At the HSE level, Ag2InGaS4 [I-4] shows a calculated smallest direct gap of 1.86 eV.
At the HSE level, Tl2HgSnSe4 [I-42m] shows a calculated smallest direct gap of 1.26 eV and a calculated electronic band gap E_g with SOC included of 1.05 eV. As measured, Tl2HgSnSe4 (I-42m) has a band gap of 1.26 eV.
At the HSE level, PbS3 [P21/m] shows a calculated smallest direct gap of 0.53 eV and a calculated electronic band gap E_g with SOC included of 0.43 eV.
According to HSE, chalcopyrite zinc germanium phosphide has a calculated smallest direct gap of 2.02 eV. Measurements on ZnGeP2 (I-42d) find a smallest direct gap of 2.34 eV (chalcopyrite, 298 K, at Gamma).
At the HSE level, ZrSiO4 (zirconium silicate) [I41/amd] shows a calculated smallest direct gap of 6.73 eV and a calculated electronic band gap E_g with SOC included of 6.45 eV. Measurements on it find a band gap of 7.1 eV (estimate from synchrotron-excited luminescence spectra).
At the HSE level, olivine-type CaMgGeO4 shows a calculated smallest direct gap of 5.53 eV and a calculated electronic band gap E_g with SOC included of 5.53 eV.
At the r2SCANh level, Li3Ba2TaN4 [C2/c] shows a calculated smallest direct gap of 3.56 eV, a calculated electronic band gap E_g with SOC included of 3.44 eV, a calculated density of 5.75 g/cc and an energy relative to the most stable decomposition products of -10 meV atom⁻¹.
At the HSE level, sulvanite-type copper tantalum selenide shows a calculated smallest direct gap of 3.03 eV and a calculated electronic band gap E_g with SOC included of 2.43 eV. Experiment gives it an optical gap of 2.35 eV (at an unstated temperature, by optical absorption).
According to HSE, Ir4Ge5 [P-4c2] has a calculated smallest direct gap of 0.48 eV and a calculated electronic band gap E_g with SOC included of 0.41 eV.
At the HSE level, Li3SbS4 [Pmn21] shows a calculated smallest direct gap of 3.43 eV and a calculated electronic band gap E_g with SOC included of 3.34 eV.
At the HSE level, Ba2CaWO6 (barium calcium tungstate) [I4/m] shows a calculated smallest direct gap of 4.43 eV, a calculated electronic band gap E_g with SOC included of 4.39 eV, a calculated density of 6.68 g/cc and an energy relative to the most stable decomposition products of -65 meV atom⁻¹. In the lab, Ba2CaWO6 (I4/m) shows a band gap of 3.6 eV (powder, diffuse reflectance) and an optical gap of 3.6 eV (at room temperature, from the onset of optical absorption).
According to r²SCAN, zinc blende gallium arsenide [F-43m] has a calculated smallest direct gap of 0.91 eV and a calculated electronic band gap E_g with SOC included of 0.80 eV. Measurements on it find a band gap of 1.5 eV (0 K) and a band gap of 1.42 eV (zincblende, 300 K, spectroscopic ellipsometry).
At the HSE level, Cu2BeSiTe4 [I-4] shows a calculated smallest direct gap of 1.78 eV, a calculated electronic band gap E_g with SOC included of 1.27 eV, a calculated density of 5.57 g/cc and an energy relative to the most stable decomposition products of -13 meV atom⁻¹.
According to HSE, Ge3SiTe4 [Pmn21] has a calculated smallest direct gap of 0.50 eV and a calculated electronic band gap E_g with SOC included of 0.39 eV.
At the r2SCAN+U+rVV10 level, MgNi2O4 [I41/amd] shows a calculated smallest direct gap of 0.63 eV.
At the HSE level, RbC3O3 (rubidium rhodizonate) [C2/m] shows a calculated smallest direct gap of 1.56 eV and a calculated electronic band gap E_g with SOC included of 1.56 eV.
According to HSE, CdZn2Te3 [Cc] has a calculated smallest direct gap of 2.01 eV.
According to r2SCANh, inverse spinel magnesium gallate [Imma] has a calculated smallest direct gap of 4.43 eV, a calculated density of 5.40 g/cc and an energy relative to the most stable decomposition products of 6 meV atom⁻¹. Experimentally, MgGa2O4 (spinel, Fd-3m) has a density of 5.298 g/cm³ (X-ray density).
At the HSE level, Ca2Al2Sn2O9 [Pbcn] shows a calculated smallest direct gap of 4.84 eV and a calculated electronic band gap E_g with SOC included of 4.84 eV.
At the HSE level, BiInO4 [P2/c] shows a calculated smallest direct gap of 1.28 eV, a calculated electronic band gap E_g with SOC included of 1.31 eV and a calculated density of 8.30 g/cc.
According to HSE, CdAlBiTe [R3m] has a calculated smallest direct gap of 0.58 eV and a calculated electronic band gap E_g with SOC included of 0.00 eV.
According to HSE, Hg2CdSe2S [Cm] has a calculated smallest direct gap of 0.52 eV and a calculated electronic band gap E_g with SOC included of 0.44 eV.
At the HSE level, Ca3Ga4O9 [Cmm2] shows a calculated smallest direct gap of 4.44 eV, a calculated electronic band gap E_g with SOC included of 4.44 eV, a calculated density of 4.20 g/cc and an energy relative to the most stable decomposition products of -2 meV atom⁻¹.
At the HSE level, RuTeSe [P213] shows a calculated smallest direct gap of 1.36 eV.
At the HSE level, Bi2OS2 [P4/nmm] shows a calculated smallest direct gap of 1.28 eV. Experimentally, it has a band gap of 0.99 eV (tetragonal layered, CeOBiS2 type, powder, diffuse reflectance).
At the HSE level, GdSb2O4I [P4/mmm] shows a calculated smallest direct gap of 1.98 eV and a calculated electronic band gap E_g with SOC included of 1.23 eV.
At the r²SCAN level, CaMgSi (calcium magnesium silicide) [Pnma] shows a calculated smallest direct gap of 0.18 eV. In experiments on it, the band gap is 0.26 eV (photoemission).
At the r2SCAN+U level, Ba6Mn5O16 [Cmce] shows a calculated smallest direct gap of 2.49 eV.
At the HSE level, La3InTe6 [Cmc21] shows a calculated smallest direct gap of 1.74 eV and a calculated electronic band gap E_g with SOC included of 1.40 eV.
According to r²SCAN, LiAsO3 (lithium metaarsenate) [C2/c] has a calculated smallest direct gap of 4.10 eV.
According to HSE, Mg2P2Se6 [R-3] has a calculated smallest direct gap of 3.01 eV.
At the HSE level, Ca5Sn2As6 [Pbam] shows a calculated smallest direct gap of 0.91 eV and a calculated electronic band gap E_g with SOC included of 0.80 eV.